First-principles data

tetragonal Bi₂Pd by r2SCAN -> volume 25.3 A^3/atom [expt.: volume 24.46 Å³/atom (diffraction)]
Sr₂CaS₃ (space group #164) by HISS -> volume 25.9 A^3/atom
1T-TaTe₂ (space group #164) by rVV10 -> volume 28.2 A^3/atom [expt.: TaTe2 (C2/m): volume 26.32 Å³/atom (diffraction)]
ordered In₀.₅Ga₀.₅P (space group #156) by PBEsol+D3(BJ) -> volume 22.5 A^3/atom
V₂Co (space group #140) by PBEsol -> volume 12.2 A^3/atom
V₆NiPt (space group #200) by r2SCAN -> volume 13.1 A^3/atom
Ba₃SrAg₄Se₆ (space group #8) by PET-OMAD-S (machine-learned potential) -> volume 26.7 A^3/atom
Sr₂CaPbTe₄ (space group #10), ε_[001] = +1%, uniaxial by r2SCAN -> volume 36.0 A^3/atom
BaYAgTe₃ (space group #63) by PBEsol -> volume 30.9 A^3/atom [expt.: volume 31.42 Å³/atom (diffraction)]
Al₃SbTe₂ (space group #71) by r2SCAN -> volume 24.4 A^3/atom
ordered Mo₀.₃₇₅W₀.₆₂₅ (space group #5) by SevenNet-l3i5 (machine-learned potential) -> volume 16.1 A^3/atom
ordered Nb₀.₅Ta₀.₅Mo₂ (space group #65) by r2SCAN -> volume 16.3 A^3/atom
ordered Ta₁.₅Nb₀.₅W (space group #35) by TM -> volume 17.1 A^3/atom
Nb3Rh (space group Pm-3n) by r²SCAN+SOC -> volume 17.1 A^3/atom [expt.: volume 16.73 Å³/atom (diffraction)]
Sn3Si5 (space group R3m), at 2 GPa by BLYP -> volume 26.6 A^3/atom
Ta₂AuAl (space group #123) by rVV10 -> volume 17.5 A^3/atom
Hg₃As₂I₂ (space group #12), under an applied pressure of 3 GPa by r²SCAN+D3(BJ)+SOC -> volume 28.1 A^3/atom
Fe₂Pt₃Ni (space group #12) by PBEsol -> volume 13.3 A^3/atom
InSe (space group #2) by LDA -> volume 24.7 A^3/atom
InGaSb2 (space group P3m1) by r2SCAN -> volume 32.0 A^3/atom
HgBeZnTe₃ (space group #156) by HSE12s -> volume 28.8 A^3/atom
Sc₅InGaN₇ (space group #160) by r2SCAN -> volume 11.3 A^3/atom
β-ZnMoO₄, ε_[001] = -1.5%, uniaxial by r2SCAN -> volume 10.9 A^3/atom [expt.: unstrained ZnMoO4 (P-1): volume 14.27 Å³/atom (diffraction)]
Co₂PtAl₃ (space group #123) by vdW-DF3-opt2 -> volume 12.5 A^3/atom